Simulation summary

DFT (PBEsol) run on CaPtAsN [P4/nmm] finished: V/N = 16.7 Å3/atom
r2SCAN meta-GGA run on HgCd3S2Te2 [No. 156], uniaxial strain ∥ [0001]: -1% finished: V/N = 30.1 Å3/atom
PET-MAD-S 1.6 (machine-learned potential) run on GaBNP [No. 156], under 8 GPa pressure finished: V/N = 11.3 Å3/atom
GFN1-xTB (tight binding) run on In2PAs [Pmc21] finished: V/N = 27.3 Å3/atom
PET-OMat-S (machine-learned potential) run on Pb4Sn2S2Te3Se [C2] finished: V/N = 31.1 Å3/atom
MACE-MPA-0 (machine-learned potential) run on CuAg3Cl4 [No. 121], under biaxial strain of +3.6% in the (100) plane finished: V/N = 26.0 Å3/atom
r2SCAN meta-GGA run on MoNa2F5 [No. 123] (remark: not the ground state) finished: V/N = 16.8 Å3/atom
rVV10 run on vulcanite CuTe finished: V/N = 23.7 Å3/atom [observed: volume 22.45 Å³/atom (diffraction)]
DFT (PBEsol) run on TiVSi [P4/nmm], -1% uniaxial strain along [100] finished: V/N = 14.1 Å3/atom
HSE06 hybrid DFT run on FrMnBr2Cl [Cmcm] (remark: not the ground state) finished: V/N = 34.2 Å3/atom
r2SCAN-L run on PdOsP [No. 216] finished: V/N = 14.7 Å3/atom
DFT (PBEsol) run on NiCoZrHf [No. 38], under biaxial strain of -1% in the (001) plane finished: V/N = 15.6 Å3/atom
DFT (PBEsol) run on Ga3AlIn2Sb6 [No. 1] finished: V/N = 30.5 Å3/atom
PET-MAD-S 1.6 (machine-learned potential) run on PtCu2Ag [No. 40] finished: V/N = 14.1 Å3/atom
r2SCAN meta-GGA run on Sr4N2HCl [R-3m] finished: V/N = 21.4 Å3/atom
r2SCAN+D3(BJ) run on AgCaTeCl [No. 166] finished: V/N = 26.1 Å3/atom
HSE06 hybrid DFT run on Al2Ga2P3Sb [No. 35] finished: V/N = 22.4 Å3/atom
optB88-vdW run on Al3Pd4 [No. 71] finished: V/N = 15.2 Å3/atom
r2SCAN meta-GGA run on Ag3Pt [No. 221], under 2 GPa pressure finished: V/N = 16.4 Å3/atom
DFT (PBEsol) run on TiPdGe [F-43m] finished: V/N = 17.0 Å3/atom [observed: TiPdGe (P-62m): volume 15.52 Å³/atom (293 K, diffraction)]
CHGNet 0.3.0 (machine-learned potential) run on WMoSn [I4/mmm], +1% biaxial strain in the (001) plane finished: V/N = 19.8 Å3/atom
HISS run on LaHS2 [No. 11], uniaxial strain ∥ [100]: -1% finished: V/N = 22.2 Å3/atom
MS2 run on Cu3Au-type Ir3Ti, under biaxial strain of -2% in the (111) plane finished: V/N = 13.6 Å3/atom [observed: unstrained Ir3Ti (Pm-3m): volume 14.21 Å³/atom (diffraction)]
PET-OMAD-S (machine-learned potential) run on LaIn3Cu4O8 [R-3m] finished: V/N = 14.6 Å3/atom
r2SCAN meta-GGA run on ZnCd4SeTe4 [No. 119], under biaxial strain of -0.75% in the (001) plane finished: V/N = 32.4 Å3/atom
HSE06 hybrid DFT run on Zr2PdH2 [I4/mmm] finished: V/N = 12.9 Å3/atom
PET-OMAD-S (machine-learned potential) run on half-Heusler PtScSb finished: V/N = 21.0 Å3/atom
r2SCAN+D3(BJ)-ATM+SOC run on RbCdCl3 [P63/mmc], +1.5% biaxial strain in the (10-10) plane finished: V/N = 29.0 Å3/atom [observed: unstrained RbCdCl3 (Pnma): volume 26.90 Å³/atom (diffraction)]
DFT (PBEsol) run on AlAs finished: V/N = 22.9 Å3/atom [observed: volume 22.67 Å³/atom (diffraction)]
HSE06 hybrid DFT run on TiGeO4 [No. 119], under biaxial strain of -1% in the (001) plane finished: V/N = 10.8 Å3/atom
r2SCAN+D3(BJ) run on rock-salt InAs, uniaxial strain ∥ [110]: -4.5% finished: V/N = 22.2 Å3/atom [observed: unstrained InAs (F-43m): volume 27.79 Å³/atom (diffraction)]
r2SCAN0 run on CdPb3STe3 [No. 160] finished: V/N = 30.6 Å3/atom